Simulation summary

At the DFT (PBE) level, Ni3Cu2Al5 in P4/mmm shows an atomic volume of 12.6 Å^3/atom.
According to WC, Au3Li in #139 has an atomic volume of 16.2 Å^3/atom. As measured, Au3Li (Pm-3m) has a volume of 15.68 Å³/atom (diffraction).
At the SevenNet-l3i5 (machine-learned potential) level, GeZrO4 in #123 shows an atomic volume of 10.5 Å^3/atom. Experiment gives GeZrO4 (I41/a) a volume of 10.41 Å³/atom (diffraction).
According to DFT (PBEsol), MnTiSr2O6 in #123 (+2% [100] uniaxial strain) (remark: not the ground state) has an atomic volume of 11.6 Å^3/atom.
At the PET-OMat-S (machine-learned potential) level, CaTiAsBr in Pmm2 shows an atomic volume of 24.0 Å^3/atom.
According to DFT (r2SCAN), TiTaV2C4 in #13 (ε_biax = -1.5% in the (100) plane) has an atomic volume of 9.6 Å^3/atom.
According to DFT (PBEsol), TaMo3N4 in C2/m has an atomic volume of 10.0 Å^3/atom.
According to GFN1-xTB (tight binding), ordered Ga0.75Al0.25Sb0.25P0.25As0.5 in #6 (ε_biax = -1.5% in the (001) plane) has an atomic volume of 23.7 Å^3/atom.
At the DFT (PBEsol) level, ordered CsCdI1.5Br1.5 in #166 shows an atomic volume of 37.0 Å^3/atom.
According to rigid-ion Morse (force field), ilmenite-type ZnGeO3 in #148 (ε_biax = -1% in the (10-10) plane) has an atomic volume of 9.6 Å^3/atom.
According to GFN1-xTB (tight binding), ordered Si0.5Ge0.5 in #119 has an atomic volume of 17.9 Å^3/atom.
At the DFT (PBE) level, ordered Cd0.25Zn0.75 in #25 (+0.8% [010] uniaxial strain) shows an atomic volume of 17.3 Å^3/atom.